Simulation summary

Formula & Symmetry & Case & Method & Remark & Calculated energy band gap [eV] & expt. \\
\hline
monoclinic strontium dioxide (SrO$_2$) & C2/c & - & DD-PBE0 & - & 6.32 & - \\
trigonal KNaCu$_2$Se$_2$ & P$\bar{3}$m1 & - & PBEsol & doubtful: the gap is so narrow that the bands may be crossed or inverted & 0.12 & - \\
orthorhombic HfPd & Pmma & - & r²SCAN & - & 0.00 & - \\
tetragonal calcium metatantalate (CaTa$_2$O$_6$) & P4/mmm & - & mBEEF & - & 2.51 & CaTa2O6 (phase not stated): band gap = 4.0 eV \\
cubic lead diselenide (PbSe$_2$) & Pa$\bar{3}$ & +1.2% biaxial strain in the (111) plane & PBEsol & - & 0.25 & - \\
half-Heusler ZrPdSn & - & - & evGW@r²SCAN & - & 0.85 & - \\
Sn2PtS5Se & P3m1 & - & LDA & - & 0.53 & - \\
monoclinic Sc$_2$ZrPdPt$_2$ & C2/c & - & HSE06 & - & 0.00 & - \\
tetragonal MgBeGeSiAs$_4$ & I$\bar{4}$ & on the lattice of MnBeGeSiAs4 & r²SCAN & - & 1.11 & - \\
rhombohedral Hf$_2$BTe & R$\bar{3}$m & - & HSE12s & - & 0.00 & - \\
orthorhombic La$_2$S$_2$Se & Immm & - & HSEsol & - & 2.93 & - \\
rhombohedral cesium hexafluoroaurate(V) (CsAuF$_6$) & R$\bar{3}$m & +1% biaxial strain in the (0001) plane, other dimensions held & r²SCAN+SOC & - & 2.79 & - \\
Zn2AsBr & P-4m2 & on the lattice of Zn2PBr & DD-RSH-CAM & - & 2.22 & - \\
orthorhombic Sc$_3$Pt$_2$Al & Immm & -3% biaxial strain in the (001) plane & HSE06 & - & 0.00 & - \\
SnZrCl6 & R-3 & - & PBEsol & - & 2.09 & - \\
monoclinic Rb$_2$TlInO$_4$ & P2/m & +1% biaxial strain in the (010) plane & HSE06 & - & 2.46 & - \\
orthorhombic CoMnB & Fmmm & - & HSE06 & - & 0.00 & - \\
CaSnF6 & P312 & at 16 GPa & QSGW & - & 11.85 & - \\
Fe4Ir & I4/m & +2% uniaxial strain along [110] & HSE06 & - & 0.00 & - \\
Zr2VC & P-6m2 & - & r²SCAN+SOC & - & 0.00 & - \\
BaZrN2 & I-42d & - & RS-DDH & - & 3.28 & BaZrN2 (P4/nmm): band gap = 1.97 eV (polycrystal, optical absorption edge) \\
hexagonal lanthanum scandium oxide (LaScO$_3$) & P$\bar{6}$m2 & - & r²SCAN+D3(BJ) & - & 1.96 & LaScO3 (Pnma): band gap = 6.0 eV (onset of optical conductivity) \\
rhombohedral CaIn$_2$TiO$_6$ & R3 & - & vdW-DF-cx & - & 2.73 & - \\
monoclinic CaSF & C2/m & on the lattice of BaSF & HSEsol+SOC & - & 2.67 & - \\